First-principles data

VS<sub>2</sub> (space group #205) by GGA-PBEsol (remark: without LO-TO splitting) => highest phonon wavenumber at q = 0 (without LO–TO splitting) 301 cm-1; vs observed: VS2 (P-3m1): highest zone-centre phonon = 390 cm⁻¹ (powder, 5 K, far-infrared absorption in a CsI pellet)
HfNb2C2N (space group P3m1) by GGA-PBEsol => volume 11 Å³/atom
Ta<sub>4</sub>AlW<sub>5</sub> (space group #123), (001) biaxial strain, ε = -1% by r²SCAN => minimum optical phonon frequency ω<sub>min</sub> at the Γ point (imaginary modes negative) 43.85 cm-1
AlTiZnGa (space group #47) by GGA-PBEsol (remark: without LO-TO splitting) => highest phonon wavenumber at q = 0 (without LO–TO splitting) 343 cm-1
Ta2W2Cu (space group C2/m) by r2SCAN+SOC => DOS within ~0.2 eV of E<sub>F</sub> 0.812 states/eV per atom
ordered CdS<sub>0.5</sub>Se<sub>0.5</sub> (space group #115), (110) biaxial strain, ε = +3% by LDA => calculated direct gap E<sub>g</sub>,dir 0.446 eV
Na2HfTeO6 (space group R-3) by HSE06 => calculated direct gap E<sub>g</sub>,dir 5.074 eV
B<sub>4</sub>PAs<sub>2</sub>Sb (space group #25) by PET-OMat-S (machine-learned potential) => Debye temperature from elastic constants 628.5 K
BeZnS<sub>2</sub> (space group #115) by GGA-PBEsol (remark: without LO-TO splitting) => highest phonon wavenumber at q = 0 (without LO–TO splitting) 566 cm-1
MgZr3 (space group I4/mmm), +1.5% biaxial strain in the (001) plane by BEEF-vdW (remark: without LO-TO splitting) => highest phonon wavenumber at q = 0 (without LO–TO splitting) 254 cm-1
LuRbO<sub>2</sub> (space group #166) by HSE06 => ΔH<sub>f</sub> -2.5 eV per atom
HfV5 (space group Cmmm) by HSE06 => ΔH<sub>f</sub> 0.1 eV per atom
Sc2AsPSe6Te2 (space group P1) by PET-OMat-S (machine-learned potential) => volume 30 Å³/atom
Ta<sub>3</sub>As (space group #223) by r²SCAN (remark: doubtful) => minimum optical phonon frequency ω<sub>min</sub> at the Γ point (imaginary modes negative) 82.84 cm-1
MgIn2Se3S (space group P1) by HSE06 => calculated band gap 2.4 eV
Rh2In2Sn (space group P-3m1) by PET-MAD-S 1.6 (machine-learned potential) => compression modulus 120 GPa